Simulation summary

MACE-MPA-0 (machine-learned potential) run on Zr₅Au₃ (#123) finished: K0 = 123 GPa
PET-MAD-S 1.6 (machine-learned potential) run on SrPbW₂Se₈ (#82) finished: K0 = 33 GPa
SOGGA run on Cs₄MgCdSn₂ (#12) finished: K0 = 12 GPa
PET-OMat-S (machine-learned potential) run on ErZrBi (#129) finished: K0 = 70 GPa
SevenNet-0 (machine-learned potential) run on triiron tetraselenide (#227) (remark: not the ground state) finished: K0 = 45 GPa
PET-OMAD-S (machine-learned potential) run on NaHSe (Cc) finished: K0 = 13 GPa
EAM (force field) run on Co₂Pt₇ (#162) finished: K0 = 280 GPa
DFT-r2SCAN run on Hf₂CSe (#194) finished: K0 = 172 GPa
PET-OMat-S (machine-learned potential) run on SrEu₄Ag₅ (#123), fixed SrCa₄Ag₅ cell finished: K0 = 44 GPa
DFT-HSE06 run on ScTiNi (#62) finished: K0 = 116 GPa
DFT-PBEsol run on orthorhombic cesium lead bromide finished: K0 = 15 GPa; vs measured: bulk modulus = 15 GPa (orange 3D perovskite, single crystal, high-pressure single-crystal XRD)
DFT-PBEsol run on KMgBiI₆ (#149) finished: K0 = 11 GPa